First-principles data

Compound & Symmetry & System & experiment & Theory & Mean atomic volume [A^3/atom] \\
\hline
Zr$_{2}$Ti$_{4}$GeAs$_{2}$ & Amm2, #38 & at 3 GPa & - & MACE-MPA-0 (machine-learned potential) & 17 \\
C6H14N2Te10 & P-1 & -0.8% uniaxial strain along [100] & - & rVV10 & 18 \\
C$_{6}$H$_{12}$Se$_{2}$ & P-1, #2 & at 2 GPa & - & r2SCAN+D3(BJ) & 9 \\
VFe$_{5}$S$_{8}$ & Pm, #6 & at 5 GPa & - & DFT (PBEsol) & 14 \\
ordered CsMg$_{0.5}$Cd$_{0.5}$Sb$_{0.75}$P$_{0.25}$ & Fmm2, #42 & at 1.5 GPa & - & MACE-MPA-0 (machine-learned potential) & 34 \\
WPd8 & I4/mmm & - & - & r2SCAN meta-GGA & 15 \\
Sn$_{2}$BiSbS$_{5}$ & Cmc2$_{1}$, #36 & - & - & PET-OMat-S (machine-learned potential) & 27 \\
Ta$_{2}$V$_{3}$W & R-3m, #166 & - & - & DFT-LDA & 15 \\
Zn4Cd6SeSTe8 & P1 & -0.5% biaxial strain in the (001) plane & - & r2SCAN meta-GGA & 31 \\
C$_{8}$H$_{8}$Br$_{4}$ & P2$_{1}$/c, #14 & - & volume = 13.40 Å³/atom (173 K, diffraction) & rVV10 & 13 \\
InAl$_{5}$As$_{5}$Sb & Cm, #8 & - & - & DFT (PBEsol) & 25 \\
C$_{4}$H$_{9}$PO$_{4}$S & Pc, #7 & +1% uniaxial strain along [001] & - & rVV10 & 11 \\